crystal & symmetry & case & functional & remark & result & observed \\
\hline
NaNCO & R3m & - & LDA & without LO-TO splitting & highest optical phonon frequency at Γ 2283 cm⁻¹ & - \\
Nb3Ru4Ti & I4/mmm & - & PET-OMat-S (machine-learned potential) & - & bulk elastic modulus 220 GPa & - \\
trigonal Sn$_{6}$Ge$_{5}$Si & P3m1 & - & PET-MAD-S 1.6 (machine-learned potential) & - & formation energy from the elements 0.12 eV atom⁻¹ & - \\
orthorhombic ordered La$_{2}$GeS$_{0.5}$Se$_{0.5}$ & Imma & Imma ordered phase, 46% dissimilar pairs & r²SCAN & - & ρ 5.735 g cm⁻³; average nearest-neighbor distance 3.065 Å; unit cell dimension a 8.726 Å; b 8.730 Å; length of lattice vector c 12.34 Å & - \\
BaPdRhGe2 & F222 & at 1.5 GPa & r²SCAN & - & electronic DOS in a window of about ±0.4 eV centered on the Fermi energy 0.529 states/eV per atom & - \\
cubic FeCu$_{7}$ & Fm$\bar{3}$m & - & PBEsol+DMFT & not the ground state & max. long-lived d moment (PM state) 2.388 μ_B; largest equal-time local magnetic moment of any d shell 2.588 μ_B & - \\
GdScSn & I4/mmm & - & rMS-RPBEl & - & electronic DOS in a window of about ±0.2 eV centered on the Fermi energy 0.604 states/eV per atom; spin polarization near the Fermi level 58.52 %; maximum local spin moment 7.055 μ_B & - \\
Ga2Al5P4As3 & R3m & - & HSE06 & - & unit cell dimension a 3.929 Å; length of lattice vector c 67.37 Å; ρ 3.446 g cm⁻³; average nearest-neighbor distance 2.390 Å; smallest first-neighbour distance of arsenic 2.425 Å; longest As–neighbour distance in the first coordination sphere 2.456 Å & - \\
orthorhombic ordered PbSe$_{0.5}$S$_{1.5}$ & Pmc2$_{1}$ & - & PET-MAD-S 1.6 (machine-learned potential) & - & polycrystalline transverse sound velocity 1.921 km s⁻¹; Debye temperature derived from elastic moduli 218.9 K & - \\
trigonal BeHg$_{2}$Se$_{2}$Te & P3m1 & - & MACE-MPA-0 (machine-learned potential) & - & lowest zone-center optical phonon frequency (negative if imaginary) 18.78 cm⁻¹ & - \\
NiZrGeAs & P4/nmm & at 8 GPa & PBEsol & - & average volume per atom 14.9 Å³/atom & - \\
tetragonal Mn$_{2}$FeCoN$_{4}$ & I$\bar{4}$ & - & HSE06 & - & electronic DOS in a window of about ±0.2 eV centered on the Fermi energy 0.428 states/eV per atom & - \\
tetragonal Ti$_{3}$Co$_{4}$ & I4/mmm & - & r²SCAN & - & formation energy from the elements -0.24 eV atom⁻¹ & - \\
tetragonal Pd$_{3}$InSn$_{2}$ & P4mm & - & SCAN+rVV10 & - & electronic DOS in a window of about ±0.2 eV centered on the Fermi energy 0.248 states/eV per atom & - \\
C13H12N2O2 & P-1 & +0.8% biaxial strain in the (001) plane & HSE06+D3 & - & unit cell dimension a 6.691 Å; b 9.049 Å; length of lattice vector c 10.50 Å; ρ 1.369 g cm⁻³; average nearest-neighbor distance 1.149 Å; smallest first-neighbour distance of carbon 1.081 Å & C13H12N2O2 (P-1): a = 6.737, b = 9.515, c = 10.495 Å (single crystal, 298 K, single-crystal X-ray diffraction, on the paper's own axes) \\
orthorhombic RbCaClBr$_{2}$ & Cmcm & - & PBEsol & - & bulk elastic modulus 22 GPa & - \\
M-GdNbO$_{4}$ & - & - & r²SCAN & - & magnetic moment 1.17 μB/atom & - \\
trigonal Pb$_{2}$MnZnO$_{2}$SeS & P3m1 & - & SOGGA & - & maximum local spin moment 4.271 μ_B & - \\
PbCdZnSe3 & P3m1 & - & LDA & doubtful: it includes the strain energy of another functional's geometry & formation energy from the elements -0.40 eV atom⁻¹ & - \\
monoclinic ordered Sn$_{0.25}$Ge$_{0.75}$O$_{2}$ & C2/m & - & mBJ & - & conduction-band effective mass 0.29 mₑ & - \\
akimotoite (MgSiO$_{3}$) & R$\bar{3}$ & uniaxial [1$\bar{1}$00] strain of -1.5% & r²SCAN & - & conduction-band effective mass 0.41 mₑ & - \\
cubic YbPd$_{2}$ & Fd$\bar{3}$m & - & HSE06 & 4f levels left out & calculated E$_{gap}$ 0.00 eV & - \\
rhombohedral FeCuSb$_{2}$O$_{6}$ & R3 & using the FeCuBi$_{2}$O$_{6}$ cell parameters & PBEsol & - & average nearest-neighbor distance 2.013 Å; average distance from the Sb site to its 6 nearest neighbors 2.154 Å & - \\
tetragonal Ag$_{5}$Li$_{3}$ & P4/mmm & +0.5% equibiaxial strain in (110) & r²SCAN & - & strain component in the direction normal to (110) -0.358 % & - \\